Q: What does PBE+D3(BJ) give for CdMg2O8Sn5 (Pm)?
A: The atomic volume is 17.1 A^3/atom.

Task: estimate the PBE+D3(BJ) result for CdSnAs2 (P-4m2).
Answer: bulk modulus B 52 GPa

Q: What does DFT-PBEsol give for ordered RuGe0.25Si0.75 (R3) (+2.4% biaxial strain in the (11-20) plane)?
A: The strain-induced change in total energy is 18.51 meV per atom and the average of the two in-plane principal stresses (tension taken as positive) is 9.032 GPa.

Task: estimate the DFT-PBEsol result for CoFe5Ni4 (P2/m) (-0.5% biaxial strain in the (001) plane).
Answer: magnetic moment per atom 1.61 Bohr magnetons per atom

Q: What does GW (G0W0 from PBE) give for AsMgNa (P4/nmm) (-2.25% biaxial strain in the (001) plane, other dimensions held)?
A: The calculated direct band gap is 1.875 eV.

Q: What does GW (G0W0 from PBE) give for aluminum niobate (Cmmm)?
A: The calculated bandgap is 2.91 eV.

Task: estimate the DFT-PBEsol result for Sr2HfRuO6 (P4/mbm) (remark: doubtful: it includes the strain energy of another functional's geometry).
Answer: energy relative to the ordered I4/m structure 10.47 meV per atom

Q: What does SevenNet-l3i5 (machine-learned potential) give for H3NaNbO (P-1) (remark: doubtful: it relaxed to a cell whose proportions differ from the given one's by over 8%)?
A: The atomic volume is 11.9 A^3/atom.

In the lab, unstrained TaB2 (P6/mmm) shows a volume of 8.81 Å³/atom (diffraction).
Task: estimate the DFT-PBE result for AlB2-type TaB2 (P6/mmm) (+1.5% biaxial strain in the (0001) plane).
Answer: atomic volume 9.4 A^3/atom

Q: What does DFT-r2SCAN give for CoTaW (P3m1) (remark: doubtful: it includes the strain energy of another functional's geometry)?
A: The ΔHf is 0.37 eV/atom.

Q: What does DFT-PBE give for Cs4BiTaCl12 (R-3m)?
A: The calculated bandgap is 1.17 eV.

As measured, CdBr2 (R-3m) has a formation enthalpy of -75.8 kcal/mol (298 K).
Task: estimate the DFT (LDA) result for CdCl2-type cadmium bromide (remark: doubtful: it includes the strain energy of another functional's geometry).
Answer: ΔHf -1.11 eV/atom

Task: estimate the rVV10 result for AsB2N (P-6m2).
Answer: ΔHf 0.67 eV/atom

Task: estimate the LAK result for Ag3V (Pm-3m) (+1% uniaxial strain along [111]).
Answer: magnetic moment per atom 0.96 Bohr magnetons per atom

Task: estimate the DFT-PBE result for ordered Ge0.5Si0.5O2 (C2) (C2 order with 38% unlike pairs).
Answer: energy relative to the C2 ordering with 75% unlike pairs -8.504 meV per atom

Task: estimate the DFT-PBEsol result for AuCrO2 (R-3m) (on the lattice of AgCrO2).
Answer: highest spin moment of any atom 2.858 Bohr magnetons

Q: What does PET-OMat-S (machine-learned potential) give for ordered PtGe0.5Si0.5 (P21)?
A: The bulk modulus B is 157 GPa.

Q: What does DFT-r2SCAN give for perovskite-type rubidium niobate (Amm2) (-4.5% biaxial strain in the (001) plane, other dimensions held)?
A: The calculated direct band gap is 3.124 eV.

Task: estimate the DFT (LDA) result for MnVS4 (Cmmm).
Answer: lattice parameter a 7.662 Å, lattice constant b 7.688 Å, unit-cell parameter c 3.173 Å, calculated density 4.160 g/cc and average distance from each atom to its closest neighbor 2.223 Å

Task: estimate the PET-OMAD-S (machine-learned potential) result for ordered Ge1.5Si1.5N4 (Cc) (+2.4% biaxial strain in the (001) plane).
Answer: atomic volume 11.8 A^3/atom

Task: estimate the PET-MAD-S 1.6 (machine-learned potential) result for Ir3Pa (Pm-3m) (-2.4% biaxial strain in the (001) plane).
Answer: wavenumber of the lowest-lying optical phonon at the Brillouin zone centre (negative if imaginary) 112.2 cm⁻¹

Q: What does SevenNet-0 (machine-learned potential) give for an isolated sheet of Ni3Te8V (+2.25% biaxial strain in its plane)?
A: The strain-induced change in total energy is 2.605 meV per atom and the average in-plane stress σ2D (+ tensile, − compressive) is 0.461 N/m.

Q: What does DFT-PBE give for C5TaTi4 (I4/mmm)?
A: The density of states within about 0.2 eV of the Fermi energy is 0.226 states/eV per atom.

Q: What does MACE-MPA-0 (machine-learned potential) give for GaInN4Sc2 (P3m1) (P3m1 order with 10% unlike pairs)?
A: The energy relative to the P3m1 ordering with 20% unlike pairs is -22.32 meV per atom.